DFT results

Ca2Pd2Sn3Ge (space group Cm) was studied in GGA-PBEsol, where its mean atomic volume equals 21.7 A^3/atom.
triiron boride (Fe3B) (space group Pnma) (+1% biaxial strain in the (010) plane) was studied in GGA-PBEsol, where its mean atomic volume equals 9.3 A^3/atom.
CSi5 (space group R32) (+1% biaxial strain in the (0001) plane) was studied in SevenNet-0 (machine-learned potential), where its mean atomic volume equals 16.6 A^3/atom.
Within EAM (force field), Ni5Ag3 (space group Fmmm) (-3.6% uniaxial strain along [100]) is found to have a mean atomic volume of 13.7 A^3/atom.
Within r²SCAN, intermetallic Ni3PdPt4Pb4 (space group I4mm) is found to have a mean atomic volume of 17.8 A^3/atom.
Within r²SCAN, intermetallic RuWPtAl (space group F-43m) is found to have a mean atomic volume of 14.8 A^3/atom.
Mn4Fe2PbSi (manganese iron lead silicide) (space group P-4m2) was studied in SevenNet-l3i5 (machine-learned potential) (remark: doubtful: it relaxed to a cell whose proportions differ from the given one's by over 8%), where its mean atomic volume equals 13.0 A^3/atom.
intermetallic Co2MnNi6 (space group C2/m) was studied in MACE-MPA-0 (machine-learned potential), where its mean atomic volume equals 11.2 A^3/atom.
Ca2I3Br (space group P-3m1) was studied in HSE, where its mean atomic volume equals 35.9 A^3/atom.
intermetallic Ca4AgAu2Bi (space group R-3m) was studied in r²SCAN, where its mean atomic volume equals 26.6 A^3/atom.
Within HSE, ScBiO4 (scandium bismuth oxide) (space group Cmmm) is found to have a mean atomic volume of 12.7 A^3/atom.
Within GGA-PBEsol, K2TlPO4 (space group Imm2) (+0.75% biaxial strain in the (001) plane) is found to have a mean atomic volume of 17.3 A^3/atom.
TaCu3Al2 (space group P63/mmc) was studied in EAM (force field) (remark: doubtful: it relaxed to a cell whose proportions differ from the given one's by over 8%), where its mean atomic volume equals 14.4 A^3/atom.
rhombohedral graphite (carbon) (+1% uniaxial strain along [0001]) was studied in r2SCAN+rVV10, where its mean atomic volume equals 8.8 A^3/atom. Experiment gives unstrained C (R-3m) a volume of 8.74 Å³/atom (diffraction).
Within HSE, SrCu2SiS4 (space group P-42c) is found to have a mean atomic volume of 21.6 A^3/atom.
InGa4Al2Sb7 (indium gallium aluminum antimonide) (space group R3m) was studied in GGA-PBEsol, where its mean atomic volume equals 29.7 A^3/atom.
Within MS1, molybdenum mononitride (MoN) (space group F-43m) is found to have a mean atomic volume of 12.4 A^3/atom. In experiments on MoN (P63mc), the volume is 10.01 Å³/atom (diffraction).
D022 niobium trialuminide (-1% biaxial strain in the (110) plane) was studied in r²SCAN, where its mean atomic volume equals 15.5 A^3/atom.
intermetallic Mn5Al6 (space group Immm) was studied in MACE-MPA-0 (machine-learned potential), where its mean atomic volume equals 14.0 A^3/atom.
Within MACE-MPA-0 (machine-learned potential), HfTi3Si2C6 (space group P3m1) (+1.6% uniaxial strain along [11-20]) is found to have a mean atomic volume of 12.7 A^3/atom.
Within GGA-PBEsol, Ge6Se5 (space group C2/m) is found to have a mean atomic volume of 21.3 A^3/atom.
Within PET-OMat-S (machine-learned potential), Cd3Hg3S2Te4 (space group P3m1) is found to have a mean atomic volume of 33.2 A^3/atom.
ordered NbAl0.5Ga0.5 (space group P2/c) was studied in r²SCAN, where its mean atomic volume equals 16.7 A^3/atom.
Within GGA-PBEsol, intermetallic Nb6MoMn (space group Pmmm) is found to have a mean atomic volume of 16.3 A^3/atom.